Task: estimate the r²SCAN+U result for monoclinic V₃TiO₉ (space group Cc, monoclinic).
Answer: calculated energy gap 0.3 eV

Task: estimate the DD-r²SCANH with spin-orbit coupling result for rhombohedral Sr₆P₃N (space group R3̄c, rhombohedral).
Answer: calculated energy gap 1.0 eV

Q: What does DFT (r2SCAN) give for orthorhombic CoWSi (space group Pnma, orthorhombic)?
A: The calculated energy gap is 0.0 eV.

Task: estimate the G0W0 with spin-orbit coupling result for monoclinic HgAg₂GeTe₂S₂ (space group C2, monoclinic).
Answer: calculated energy gap 0.7 eV

Q: What does an optimally tuned hybrid with spin-orbit coupling give for tetragonal SnRb₂Te₅ (space group I4/mcm, tetragonal)?
A: The calculated energy gap is 1.1 eV.

Task: estimate the DFT (r2SCAN) result for orthorhombic Rh₃Pr₃Li (space group Cmcm, orthorhombic) (remark: 4f levels left out).
Answer: calculated energy gap 0.0 eV

Q: What does hybrid DFT (HSE06) give for monoclinic Ta₃FeLu₁₂O₂₈ (space group C2, monoclinic)?
A: The calculated energy gap is 2.0 eV.

Task: estimate the GW (G0W0 from r²SCAN) result for GaSiSe (space group R-3m) (start: r²SCAN).
Answer: calculated energy gap 2.0 eV

Q: What does hybrid DFT (HSE06) give for rhombohedral In₂MgSe₄ (space group R3̄m, rhombohedral)?
A: The calculated energy gap is 1.3 eV.

Task: estimate the hybrid DFT (HSE06) result for monoclinic TiSrGeO₅ (space group P2₁/c, monoclinic).
Answer: calculated energy gap 4.8 eV

Q: What does r²SCANh give for triclinic W₁₂Sc₁₁ZnO₄₈ (space group P1, triclinic)?
A: The calculated energy gap is 1.6 eV.

Q: What does hybrid DFT (HSE06) give for Ag2MgSnS4 (space group I-42m)?
A: The calculated energy gap is 1.7 eV.

Task: estimate the DD-r²SCANH with spin-orbit coupling result for anti-bixbyite Mg₃Sb₂.
Answer: calculated energy gap 1.9 eV
Measurements on Mg3Sb2 (P-3m1) find a band gap of 0.8 eV.

Q: What does DFT (r2SCAN) give for hexagonal VNb₂B₆ (space group P6/mmm, hexagonal)?
A: The calculated energy gap is 0.0 eV.

Task: estimate the DFT (r2SCAN) result for cubic Hf₃Sr₂₄SiO₃₂ (space group Pm3̄m, cubic).
Answer: calculated energy gap 3.2 eV

Task: estimate the PBE0 result for tetragonal TiHf₇Ba₁₆O₃₂ (space group P4/mmm, tetragonal).
Answer: calculated energy gap 5.0 eV

Task: estimate the GW (G0W0 from r²SCAN) result for epsilon-VO₅P (space group Cc, monoclinic).
Answer: calculated energy gap 3.7 eV

Task: estimate the r²SCAN+U result for tetragonal Ni₃Zn₄Mg₂₄GeO₃₂ (space group I4/mmm, tetragonal).
Answer: calculated energy gap 1.6 eV

Task: estimate the hybrid DFT (HSE06) result for LuGa(BO3)2 (space group R-3).
Answer: calculated energy gap 6.9 eV

Task: estimate the DD-RSH-CAM with spin-orbit coupling result for tetragonal VGaO₄ (space group I4̄, tetragonal).
Answer: calculated energy gap 8.0 eV

Q: What does DFT (r2SCAN) give for monoclinic Rh₇Y₃Ge₄ (space group C2/m, monoclinic)?
A: The calculated energy gap is 0.0 eV.

Task: estimate the r²SCANh result for monoclinic WHf₇Sr₈N₁₆ (space group C2/m, monoclinic).
Answer: calculated energy gap 0.0 eV

Task: estimate the r²SCAN+rVV10 result for trigonal MgBi₄Te₇ (space group P3̄m1, trigonal).
Answer: calculated energy gap 0.8 eV

Q: What does hybrid DFT (HSE06) give for tetragonal In₃ScS₆ (space group I4₁/amd, tetragonal)?
A: The calculated energy gap is 1.8 eV.

Task: estimate the r²SCANh result for cubic Bi₆Sr₄O₁₉ (space group I23, cubic).
Answer: calculated energy gap 1.5 eV

Q: What does r²SCAN+rVV10 give for monoclinic Nb₂TiZnO₈ (space group P2, monoclinic)?
A: The calculated energy gap is 3.0 eV.

Task: estimate the hybrid DFT (HSE06) result for tetragonal Bi₂YO₄Cl (space group P4/mmm, tetragonal).
Answer: calculated energy gap 2.4 eV
In the lab, it shows an optical gap of 2.5 eV (from a Tauc plot that assumes an indirect gap, at an unstated temperature, by diffuse reflectance, on a powder).

Q: What does DD-RSH-CAM with spin-orbit coupling give for alpha-SrGeO₃?
A: The calculated energy gap is 7.6 eV.
In experiments on it, the band gap is 5.2 eV (optical transmission).

Task: estimate the GW (G0W0 from HSE06) result for stannite HgCu₂GeTe₄ (start: HSE06).
Answer: calculated energy gap 0.3 eV

Task: estimate the hybrid DFT (HSE06) result for CuPt-ordered AlGaAs₂ (space group R3m, rhombohedral).
Answer: calculated energy gap 1.7 eV

Q: What does r²SCAN+rVV10 give for cubic UPbF₆ (space group Fm3̄m, cubic)?
A: The calculated energy gap is 1.3 eV.

Q: What does DD-r²SCANH with spin-orbit coupling give for trigonal Ti₄La₄BaO₁₅ (space group P3c1, trigonal)?
A: The calculated energy gap is 5.0 eV.
In experiments on Ti4La4BaO15 (P-3c1), the band gap is 3.85 eV (powder, diffuse reflectance onset).